{"formula": "La₂NiZnS₆ (lanthanum nickel zinc sulfide)", "sg": "R3̄, rhombohedral", "case": "pressurized to 1 GPa", "xc": "PET-OMAD-S (machine-learned potential)", "volume [A^3/atom]": 18.9}
{"formula": "Mn₂Co₂Ta₂O₉ (manganese cobalt tantalum oxide)", "sg": "P3̄c1, trigonal", "xc": "PBE+U", "volume [A^3/atom]": 11.7}
{"formula": "Zr3Al3C5", "sg": "P63/mmc", "case": "at 6 GPa", "xc": "PET-OMat-S (machine-learned potential)", "volume [A^3/atom]": 11.9}
{"formula": "Nb-W-Mo compound Nb₃W₂Mo₂", "sg": "Fmm2, orthorhombic", "case": "(001) plane strained biaxially by +0.75%", "xc": "GGA-PBEsol", "volume [A^3/atom]": 16.4}
{"formula": "Ti2CuAl", "sg": "P4/mmm", "xc": "SevenNet-0 (machine-learned potential)", "volume [A^3/atom]": 15.2}
{"formula": "TiCrCSi", "sg": "R3m, rhombohedral", "xc": "r²SCAN", "volume [A^3/atom]": 11.9}
{"formula": "InGa₃Al₂As₆ (indium gallium aluminum arsenide)", "sg": "P3m1, trigonal", "case": "(112̄0) plane strained biaxially by +0.5%", "xc": "r²SCAN", "volume [A^3/atom]": 23.9}
{"formula": "In3AlN4", "sg": "C2/m", "case": "+2% uniaxial strain along [001]", "xc": "PET-OMAD-S (machine-learned potential)", "volume [A^3/atom]": 11.7}
{"formula": "3R-TaSe₂", "sg": "R3m, rhombohedral", "case": "initialized in form 1 of R3m", "expt.": "TaSe2 (P63/mmc): volume 21.75 Å³/atom (diffraction)", "xc": "PBE+D3(BJ)", "volume [A^3/atom]": 21.2}
{"formula": "Ta₂CSi", "sg": "Pmmn, orthorhombic", "case": "pressurized to 3 GPa", "xc": "r²SCAN", "volume [A^3/atom]": 13.8}
{"formula": "ZrCo₆Ge₃Si₃", "sg": "P6̄m2, hexagonal", "xc": "GGA-PBEsol", "volume [A^3/atom]": 12.3}
{"formula": "MoNb₇N₈ (molybdenum niobium nitride)", "sg": "Pmmm, orthorhombic", "xc": "GGA-PBEsol", "volume [A^3/atom]": 10.4}
{"formula": "YScAl2O6", "sg": "P21/c", "xc": "SevenNet-l3i5 (machine-learned potential)", "volume [A^3/atom]": 11.8}
{"formula": "Ta₂S₅ (tantalum sulfide)", "sg": "Pmmn, orthorhombic", "xc": "GGA-PBEsol", "volume [A^3/atom]": 26.7}
{"formula": "Sr2PdMgO4", "sg": "P4/mmm", "xc": "GGA-PBEsol", "volume [A^3/atom]": 17.3}
{"formula": "antifluorite Mg₂Ge", "case": "pressurized to 2 GPa", "xc": "PET-OMAD-S (machine-learned potential)", "volume [A^3/atom]": 20.7}
{"formula": "ZrTi4N5", "sg": "Immm", "case": "at 6 GPa", "xc": "PET-MAD-S 1.6 (machine-learned potential)", "volume [A^3/atom]": 9.9}
{"formula": "Ga₂AlSb₃ (gallium aluminum antimonide)", "sg": "I4̄m2, tetragonal", "xc": "LDA", "volume [A^3/atom]": 28.0}
{"formula": "ordered Sn₀.₁Si₀.₄Ge₀.₅", "sg": "I4̄, tetragonal", "xc": "GFN1-xTB (tight binding)", "volume [A^3/atom]": 23.8}
{"formula": "Tl5Bi3", "sg": "I4/mcm", "case": "+0.75% uniaxial strain along [100]", "xc": "CHGNet 0.3.0 (machine-learned potential)", "volume [A^3/atom]": 33.8}
{"formula": "Ru-Co-Ni-Al compound RuCoNiAl₆", "sg": "P3m1, trigonal", "xc": "r²SCAN", "volume [A^3/atom]": 15.4}
{"formula": "Pb₂SnTiO₆ (lead tin titanium oxide)", "sg": "P4mm, tetragonal", "case": "-3% strain applied along the [100] axis", "xc": "GGA-PBEsol", "volume [A^3/atom]": 13.1}
{"formula": "Li₂ZnSnS₄ (lithium zinc tin sulfide)", "sg": "I4̄2m, tetragonal", "case": "+0.75% strain applied along the [100] axis", "xc": "GGA-PBE", "volume [A^3/atom]": 21.7}
{"formula": "WC-type MoN", "expt.": "MoN (P63mc): volume 10.01 Å³/atom (diffraction)", "xc": "GGA-PBE", "volume [A^3/atom]": 10.2}
{"formula": "Ge3Si5", "sg": "Pmm2", "case": "+4.5% biaxial strain in the (001) plane", "xc": "Tersoff (force field)", "volume [A^3/atom]": 22.0}
{"formula": "tetragonal Nb₄N₃", "case": "(001) plane strained biaxially by +2%", "xc": "GGA-PBEsol", "volume [A^3/atom]": 12.0}
{"formula": "SiC", "sg": "Cm", "case": "+1.6% uniaxial strain along [010]", "expt.": "unstrained SiC (R3m): volume 10.33 Å³/atom (diffraction)", "xc": "GGA-PBE", "volume [A^3/atom]": 11.1}
{"formula": "InAlO₃ (indium aluminum oxide)", "sg": "R3m, rhombohedral", "case": "(112̄0) plane strained biaxially by -3%", "xc": "r2SCAN+rVV10", "volume [A^3/atom]": 10.5}
{"formula": "Ti-Ni-Ag compound TiNi₂Ag", "sg": "Fm3̄m, cubic", "xc": "GGA-PBE", "volume [A^3/atom]": 13.7}
{"formula": "Rh3Co3Al2", "sg": "P-6m2", "xc": "SevenNet-l3i5 (machine-learned potential)", "volume [A^3/atom]": 12.9}
{"formula": "LiIn", "sg": "R-3m", "expt.": "LiIn (Fd-3m): volume 19.53 Å³/atom (diffraction)", "xc": "PBEsol+SOC", "volume [A^3/atom]": 20.7}
{"formula": "NbWCN", "sg": "P3m1, trigonal", "case": "(0001) plane strained biaxially by +2.25%", "xc": "MACE-MPA-0 (machine-learned potential)", "volume [A^3/atom]": 10.9}